Simulation summary

Al₃Au₇Ca₂ (P2/m)
functional: r2SCAN meta-GGA
net moment: 0.00 μB/atom

Cs4MgF6 (R-3c)
functional: HSE06 hybrid DFT
theoretical least direct gap: 7.22 eV
theoretical band gap with spin-orbit coupling: 7.20 eV

NbTi₄N₄(001) surface (I4/m)
functional: r2SCAN meta-GGA
work function: 2.91 eV

HfTaB4 (P6/mmm)
functional: the bands' velocities (r2SCAN, with PBEsol's spin-orbit correction)
plasma energy in r2SCAN, with any correction for spin-orbit coupling: 7.35 eV

Ag₃SrF₆ (P2₁/c)
functional: r2SCAN meta-GGA
density: 5.49 g/cm³
energy above competing phases: 79 meV/atom
cohesive energy: 3.63 eV/atom

sulvanite-type copper tantalum selenide
functional: perturbation theory (r2SCAN)
electronic permittivity, as AMSET was given it: 6.8

rock-salt magnesium oxide, temperature: 300, mass of: O, mass: 1.0
functional: Boltzmann equation in the hybrid HSE06, with O's mass set to 1
mean lattice thermal conductivity at 300 K by the Boltzmann equation in HSE06, with one element's mass changed: 92.92 W/(m K)
lattice thermal conductivity in its best direction at 300 K by the Boltzmann equation in HSE06, with one element's mass changed: 92.92 W/(m K)
lattice thermal conductivity in its worst direction at 300 K by the Boltzmann equation in HSE06, with one element's mass changed: 92.92 W/(m K)
ratio of the best direction's lattice thermal conductivity to the worst's at 300 K by the Boltzmann equation in HSE06, with one element's mass changed: 1.00
mean lattice thermal conductivity with one isotope of each element at 300 K by the Boltzmann equation in HSE06, with one element's mass changed: 168.83 W/(m K)
mean width of the phonons, as a share of their frequency, at 300 K by the Boltzmann equation in HSE06, with one element's mass changed: 0.30 %

L21 GaMnCo₂
functional: r2SCAN meta-GGA
shear modulus: 102 GPa
Young's modulus: 261 GPa

Ca₂Ga₂SiO₈H₂ (I4̄2m)
functional: r2SCAN+rVV10
density: 3.57 g/cm³
energy above competing phases: 8 meV/atom
cohesive energy: 5.37 eV/atom

LaBN2 (P-1)
functional: HSE06, on the structure from r2SCAN
electronic permittivity in HSE06: 5.82

NiAs₂O₄ (P4₂/mbc)
functional: r2SCAN meta-GGA
largest atomic moment: 1.64 μB
magnetisation: 0.00 T
lead of parallel spins over the best other order: -12 meV per magnetic atom

SnGaCuS₄ (I4̄)
functional: r2SCAN+rVV10
bulk modulus: 48 GPa

K2PbO3 (P63/mcm)
functional: Boltzmann equation in r2SCAN
share of the lattice thermal conductivity that is tunnelling between modes at 300 K by the Boltzmann equation in r2SCAN: 8.63 %
ratio of the best direction's lattice thermal conductivity to the worst's at 300 K by the Boltzmann equation in r2SCAN: 1.70
lattice thermal conductivity in its worst direction at 300 K by the Boltzmann equation in r2SCAN: 2.50 W/(m K)
mean width of the phonons, as a share of their frequency, at 300 K by the Boltzmann equation in r2SCAN: 2.61 %
mean lattice thermal conductivity in r2SCAN at 300 K: 3.67 W/(m K)

Be₂Zr (P6/mmm)
functional: r2SCAN meta-GGA
density: 4.43 g/cm³
energy above competing phases: 23 meV/atom
cohesive energy: 4.62 eV/atom
states at Fermi level: 0.56 per eV per atom
observed: density 4.429 g/cm³ (X-ray density)

Mg3Nb6O11 (P-3m1)
functional: DD-RSH-CAM with spin-orbit coupling
theoretical excess of the least direct gap over the band gap by DD-RSH-CAM: 0.50 eV

TaPbSe₂ (P6̄m2)
functional: r2SCAN meta-GGA
volume: 23.4 Å³/atom
observed: volume 23.96 Å³/atom (diffraction)